First-principles data

compound  space group  system  method  remark  result  experiment
HfMg₄SiO₈  #216  -  DFT (LDA)  -  volume per atom 10.2 Å³/atom  -
Na₅H₇Se₄O₁₈  #2  +2.4% biaxial (010) strain at constant perpendicular cell length  PET-OMat-S+D3(BJ) (machine-learned potential)  -  E(ε) − E(0) 3.156 meV atom⁻¹; average in-plane normal stress (+ tensile, − compressive) 1.609 GPa  -
Sn₃Pb₄S₅Se₂  #160  ε_biax = -2% in the (0001) plane  DFT-PBE  -  (0001) out-of-plane strain 1.967 %  -
Pt₂CsSe₃  #166  at the lattice parameters of CsPt₂S₃  DFT (r2SCAN)  doubtful  hole effective mass (harmonic mean over directions) 1.126 mₑ  -
Nb₂S₅  #59  -  SevenNet-0 (machine-learned potential)  -  G_VRH 17.25 GPa; E_Hill 46.88 GPa; Poisson's ratio (Voigt–Reuss–Hill average) 0.359; vL (polycrystal) 5.009 km/s; aggregate shear-wave velocity VS 2.348 km/s; Debye characteristic temperature from elastic data 264.8 K  -
SnTaCa₂O₆  #123  at p = 2.5 GPa  DFT (LDA)  -  DOS within ~0.2 eV of EF 0.406 states/eV per atom  -
tetragonal NbSrO₃  -  at the lattice parameters of SrRuO₃  DFT-PBEsol  -  DOS within ~0.2 eV of EF 0.218 states/eV per atom  -
CuGeO₂  #129  at p = 5 GPa  DFT (LDA)  -  volume per atom 13.0 Å³/atom  -
Cd₂PI  #160  -  PET-OMat-S (machine-learned potential)  -  volume per atom 33.9 Å³/atom  -
gallium phosphate  #82  -  DFT (r2SCAN)  -  volume per atom 14.9 Å³/atom  GaPO4 (P3121): volume 12.60 Å³/atom (173 K, diffraction)
B3AlN2As2  P3m1  -  DFT (LDA)  -  DOS within ~0.2 eV of EF 0.022 states/eV per atom  -
SnPbO₂  -  2D sheet, uniaxial strain of +1% in the sheet plane, transverse to the shortest primitive vector  MACE-MPA-0 (machine-learned potential)  -  E(ε) − E(0) 0.134 meV atom⁻¹; uniaxial stress (tension positive) 0.104 N/m  -
PbAu₂P₂  #63  ε_biax = +1.5% in the (010) plane  DFT-PBE  -  DOS within ~0.2 eV of EF 0.353 states/eV per atom; E(ε) − E(0) 4.958 meV atom⁻¹; average in-plane normal stress (+ tensile, − compressive) 2.313 GPa  -
Zr2Si3C3Sn2  P3m1  at 6 GPa  DFT (r2SCAN)  -  DOS within ~0.2 eV of EF 0.477 states/eV per atom  -
demicheleite-(Br) (BiSBr)  Pnma  +2% biaxial strain in the (010) plane  PET-MAD-S 1.6+D3(BJ) (machine-learned potential)  -  E(ε) − E(0) 2.628 meV atom⁻¹; average in-plane normal stress (+ tensile, − compressive) 0.741 GPa  -
Ti₂PbBaO₆  #123  -  DFT-PBEsol  -  enthalpy of formation -2.80 eV atom⁻¹  -
CuAu-ordered In₀.₅Ga₀.₅Sb  -  -  DFT-PBEsol  -  volume per atom 31.5 Å³/atom  -
ZnSnO₂  #6  at p = 12 GPa  r2SCAN+D3(BJ)  -  volume per atom 12.7 Å³/atom  -
α-sodium hydroxide  #63  under +3.6% shear between [100] and [010]  HSE06@PBE  -  computed Eg^dir 4.584 eV  -
VHfO₄  #26  -  DFT-PBEsol  -  magnetic moment 0.17 Bohr magnetons per atom  -
In3AsSb2  Imm2  -  revPBE  -  Debye characteristic temperature from elastic data 201.5 K  -
ordered Al₀.₂₅Ga₀.₇₅Sb  #215  -1.2% uniaxial deformation along [111]  PBE+D3(BJ)  doubtful: the gap is so narrow that the bands may be crossed or inverted  computed Eg^dir 0.087 eV  -
Zn₂Cd₂SeSTe₂  #156  -  DFT-PBEsol  -  hole effective mass (harmonic mean over directions) 0.204 mₑ  -
CrHf₅N₆  #123  -  MACE-MPA-0 (machine-learned potential)  -  wavenumber of the lowest-lying optical phonon at the Brillouin zone centre (negative if imaginary) 55.76 cm^-1  -
titanium dioxide-II  #60  -  Buckingham (force field)  -  volume per atom 10.0 Å³/atom  TiO2 (P42/mnm): volume 10.40 Å³/atom (diffraction)
yttrium tantalate  #115  -  DFT-PBEsol  -  enthalpy of formation -3.14 eV atom⁻¹  YTaO4 (M' monoclinic, P2/c): formation enthalpy -2067 kJ/mol (powder, 298 K, oxide melt solution calorimetry with literature oxide enthalpies)
MoWV₂O₈  #187  -  rev-vdW-DF2  -  volume per atom 11.0 Å³/atom  -
ordered Mg₀.₄Zn₀.₆O  #160  -  SevenNet-0 (machine-learned potential)  -  enthalpy of formation -1.94 eV atom⁻¹  -
AlGaIn₂O₆  #187  -  GW (G₀W₀@PBE)  -  computed Eg^dir 3.358 eV  -
InSc₂YN₄  #139  under +6.75% shear between [110] and [001]  PET-MAD-S 1.6+D3(BJ) (machine-learned potential)  -  E(ε) − E(0) 22.57 meV atom⁻¹; shear stress component 8.677 GPa  -
NbNiSi  P4222  -  SevenNet-0 (machine-learned potential)  -  incompressibility 190 GPa  -
SiO2  P6322  +1.2% biaxial strain in the (0001) plane  DFT-PBE  -  unit-cell parameter a 5.173 Å; c-axis length 8.607 Å; calculated density 2.001 g/cm^3; average nearest-neighbor distance ⟨dNN⟩ 1.620 Å; minimum first-shell distance around O 1.615 Å; longest center-to-vertex distance in the O coordination polyhedron 1.624 Å  unstrained SiO2 (amorphous, fused quartz): density 2200 kg/m³ (298 K); unstrained SiO2 (tridymite, hexagonal P6322): a = 5.05, c = 8.25 Å (high-temperature form, exists 350-465 C)